1. MoSeTe (space group #187): DFT-LDA volume 22.1 Å³/atom
2. GeSb2STe3, sheet, +3% uniaxial strain in its plane, at right angles to a shortest lattice vector, other dimensions held: GGA-PBE (remark: doubtful) electron affinity 4.74 eV
3. KCuH₃ (potassium copper hydride) (space group #140), -1.5% biaxial strain in the (001) plane: GGA-PBE energy relative to the unstrained cell 1.047 meV/atom, mean in-plane stress, positive in tension -0.735 GPa
4. marcasite-type RuAs2 (space group Pnnm): GGA-PBE volume 17.2 Å³/atom; vs experiment: volume 16.61 Å³/atom (diffraction)
5. RuCoNi₂Si₈ (ruthenium cobalt nickel silicide) (space group #10), -1% biaxial strain in the (001) plane: DFT-LDA lattice constant a 6.571 Å, lattice constant b 3.735 Å, lattice constant c 6.683 Å, density 5.406 g/cm³, mean distance to the nearest neighbour 2.292 Å, shortest distance from Si to its first shell of neighbours 2.259 Å
6. KLaTiO₄ (potassium lanthanum titanium oxide) (space group #129): revPBE energy of formation -2.93 eV/atom
7. NiAsVO₅ (space group #15): r²SCAN net moment 0.50 μB/atom
8. ordered W₀.₂₅Mo₀.₇₅Se₂ (space group #44): rev-vdW-DF2 volume 20.5 Å³/atom
9. HfV₂O₆ (hafnium vanadium oxide) (space group #164): MACE-MPA-0 (machine-learned potential) (remark: without LO-TO splitting) top optical phonon 543 cm-1
10. CoRu₃Si₈ (cobalt ruthenium silicide) (space group #65): GGA-PBE density of states within about 0.4 eV of the Fermi level 0.441 states/eV per atom
11. TiCrN₂ (titanium chromium nitride) (space group #123), -1.2% biaxial strain in the (110) plane: r²SCAN+rVV10 net moment 0.62 μB/atom
12. ordered In₀.₅Ga₀.₅S, two-dimensional crystal: r²SCAN+SOC (remark: doubtful) ionization energy 6.39 eV
13. VBGe₂ (space group #160): GGA-PBE lattice constant a 3.464 Å, lattice constant c 20.14 Å, density 4.927 g/cm³, mean distance to the nearest neighbour 2.190 Å
14. FePt2 (space group I4/mmm): GGA-PBE lowest optical phonon at the zone centre (negative if imaginary) 83.89 cm⁻¹
15. Re4S5Se3 (space group Cm): GGA-PBE (remark: doubtful: it includes the strain energy of another functional's geometry) energy of formation -0.36 eV/atom
16. NaZn₂Ge₂ (sodium zinc germanide) (space group #139), +1% uniaxial strain along [001]: GGA-PBEsol volume 18.8 Å³/atom
17. ordered Ge₁.₅Si₁.₅N₄ (space group #9), +1.2% biaxial strain in the (001) plane: GGA-PBE energy relative to the unstrained cell 4.054 meV/atom, mean in-plane stress, positive in tension 4.678 GPa
18. LuNi₉Si₄ (lutetium nickel silicide) (space group #140): GGA-PBE net moment 0.00 μB/atom
19. ilmenite-type ZnSiO3 (space group R-3): r²SCAN lowest optical phonon at the zone centre (negative if imaginary) 147.5 cm⁻¹, mean electronic relative permittivity 3.539, long-wavelength refractive index (mean over directions) 1.881, birefringence (extraordinary less ordinary index) 0.025; vs experiment: ZnSiO3 (amorphous): refractive index 1.65 (at 589 nm)
20. stannous oxide (SnO), two-dimensional crystal, -1% uniaxial strain along a shortest lattice vector: WC ionization energy 5.33 eV
21. Pb₂SnO₃ (lead tin oxide) (space group #11), -3.6% uniaxial strain along [100]: DFT-LDA energy relative to the unstrained cell 1.783 meV/atom, uniaxial stress, positive in tension -0.887 GPa
22. face-centered cubic zinc metal: LAK (remark: doubtful) density of states at the Fermi level 0.318 states/eV per atom, mean Fermi velocity 13.51 10⁵ m/s
23. ordered Sn₀.₅Ge₀.₅ScSbS₄ (space group #21), +4.5% biaxial strain in the (001) plane: HSEsol theoretical band gap 0.39 eV
24. Pt₃Cd₃Sn₂ intermetallic (space group #6), -2% biaxial strain in the (001) plane: GGA-PBEsol volume 19.1 Å³/atom
25. Bi₂RuFeO₆ (bismuth ruthenium iron oxide) (space group #146): RPBE net moment 0.40 μB/atom
26. Na2ZnNbO4 (space group P-6m2): SevenNet-l3i5 (machine-learned potential) (remark: without LO-TO splitting) top optical phonon 737 cm-1
27. MgS2 (space group R-3m), started as C2/m: PET-MAD-S 1.6 (machine-learned potential) energy of formation -1.05 eV/atom
28. Pt₂Pd₄GeSi₂ (space group #38), -0.8% uniaxial strain along [001]: GGA-PBE longest distance from Pt to its first shell of neighbours 3.238 Å, mean transverse strain 0.307 %
29. AgAl intermetallic (space group #198): GGA-PBEsol theoretical band gap 0.00 eV
30. ScLuAl2S6 (space group P21/c): SevenNet-0 (machine-learned potential) shear modulus (Hill average) 29.60 GPa, Young's modulus (Hill average) 77.82 GPa, Poisson's ratio (Hill average) 0.314, longitudinal speed of sound in a polycrystal 5.343 km/s, transverse speed of sound in a polycrystal 2.781 km/s, elastic Debye temperature 340.1 K
31. CoPd intermetallic (space group #166), +2% uniaxial strain along [0001], other dimensions held: GGA-PBEsol mean distance to the nearest neighbour 2.637 Å, shortest distance from Pd to its first shell of neighbours 2.637 Å, longest distance from Pd to its first shell of neighbours 2.639 Å
32. o-hafnium dioxide (space group #29): r²SCAN volume 11.1 Å³/atom; vs experiment: HfO2 (P21/c): volume 11.53 Å³/atom (diffraction)